Simulation summary

r2SCAN meta-GGA gives MnCoCuGe2 (Pmma) a largest spin moment within a sphere of 3.23 μB.
r2SCAN+U gives Sr₃Fe₂TeO₉ (P3̄c1, trigonal) a largest spin moment within a sphere of 3.84 μB and a best other order less best altermagnet of -11 meV per magnetic atom.
r2SCAN+rVV10 gives C₂₂H₁₂MnO₈ (P1̄, triclinic) a largest spin moment within a sphere of 4.21 μB.
r2SCAN+U predicts that CaFeSbO₅ (C2/c, monoclinic) has a largest spin moment within a sphere of 3.77 μB.
r2SCAN+U+rVV10 gives K3Fe2Cl9 (P-3m1) a largest spin moment within a sphere of 3.96 μB.
r2SCAN+U+rVV10 predicts that KHgCoCl₅ (C2/c, monoclinic) has a largest spin moment within a sphere of 2.58 μB.
r2SCAN meta-GGA gives LiBa₃OsO₆ (R3̄c, rhombohedral) a largest spin moment within a sphere of 1.35 μB, a mean spin splitting in the top 1 eV of filled states of 0.004 eV, a mean spin splitting in the bottom 1 eV of empty states of 0.006 eV and a best other order less best altermagnet of 6.0 meV per magnetic atom.
r2SCAN meta-GGA gives CaMnFeGe₂ (I4̄m2, tetragonal) a largest spin moment within a sphere of 3.49 μB.
r2SCAN meta-GGA gives CaMnSi (P4/nmm) a largest spin moment within a sphere of 3.75 μB. When CaMnSi (P4/nmm) is measured, the ordered moment is 3.27 μB (powder, for Mn, neutron diffraction).
r2SCAN meta-GGA gives RbCuHF₆ (P1, triclinic) a largest spin moment within a sphere of 0.50 μB.
r2SCAN meta-GGA gives Ru2CrGa (Fm-3m) a largest spin moment within a sphere of 1.93 μB.
r2SCAN+U gives LiAg2PuO4 (P2/m) a largest spin moment within a sphere of 2.71 μB.
r2SCAN meta-GGA predicts that TaFe5Al4 (P4/mmm) has a largest spin moment within a sphere of 2.17 μB.
r2SCAN meta-GGA gives Gd₈Rh₅C₁₂ (C2/m, monoclinic) a largest spin moment within a sphere of 6.98 μB.
r2SCAN+rVV10 predicts that CrSeS (P6̄m2, hexagonal) has a largest spin moment within a sphere of 2.06 μB.
r2SCAN+rVV10 predicts that Ba2FeSbS5 (Pnma) has a largest spin moment within a sphere of 3.46 μB and a best other order less best altermagnet of -7.6 meV per magnetic atom.
r2SCAN meta-GGA predicts that MgCoCrS4 (Imma) has a largest spin moment within a sphere of 2.73 μB and a best other order less best altermagnet of -31 meV per magnetic atom.
r2SCAN+U predicts that Co₂Si(P₂O₇)₂ (C2/c, monoclinic) has a largest spin moment within a sphere of 2.60 μB, a mean spin splitting in the top 1 eV of filled states of 0.007 eV, a mean spin splitting in the bottom 1 eV of empty states of 0.004 eV and a best other order less best altermagnet of 0.0 meV per magnetic atom.
r2SCAN meta-GGA predicts that RbCr(SeO4)2 (P-3) has a largest spin moment within a sphere of 2.41 μB.
r2SCAN meta-GGA predicts that Ta₂MnFe₅B₂ (P4/mbm, tetragonal) has a largest spin moment within a sphere of 2.73 μB, a mean spin splitting in the top 1 eV of filled states of 0.021 eV and a mean spin splitting in the bottom 1 eV of empty states of 0.027 eV.
r2SCAN+rVV10 predicts that KGdSeS (R3m, rhombohedral) has a largest spin moment within a sphere of 6.97 μB.
r2SCAN meta-GGA gives Zr₆MnAg (I4/mmm, tetragonal) a largest spin moment within a sphere of 3.50 μB.
r2SCAN meta-GGA predicts that La₂Co₂SnC (Immm, orthorhombic) has a largest spin moment within a sphere of 0.86 μB.
r2SCAN+U gives CoSb(PO₄)₂ (P1̄, triclinic) a largest spin moment within a sphere of 2.57 μB.
r2SCAN+U gives MgMnGeO₄ (Imma, orthorhombic) a largest spin moment within a sphere of 4.17 μB and a best other order less best altermagnet of -3.8 meV per magnetic atom.
r2SCAN+U gives Ba₂NpVO₆ (C2/m, monoclinic) a largest spin moment within a sphere of 1.79 μB.
r2SCAN meta-GGA gives Ti₃Fe₄As₄ (Pm, monoclinic) a largest spin moment within a sphere of 2.57 μB.
r2SCAN+U predicts that CaMnSiO₄ (Cmcm, orthorhombic) has a largest spin moment within a sphere of 4.07 μB.
r2SCAN meta-GGA predicts that La₃Al₂Ge₂ (Immm, orthorhombic) has a largest spin moment within a sphere of 0.20 μB.
r2SCAN meta-GGA gives KPd2F5 (Pnma) a largest spin moment within a sphere of 1.37 μB, a mean spin splitting in the top 1 eV of filled states of 0.016 eV, a mean spin splitting in the bottom 1 eV of empty states of 0.031 eV and a best other order less best altermagnet of 1.6 meV per magnetic atom.
r2SCAN meta-GGA predicts that CaY2Ni (P4/mmm) has a largest spin moment within a sphere of 0.16 μB.
r2SCAN meta-GGA predicts that Fe₃Al₄ (C2/m, monoclinic) has a largest spin moment within a sphere of 2.41 μB.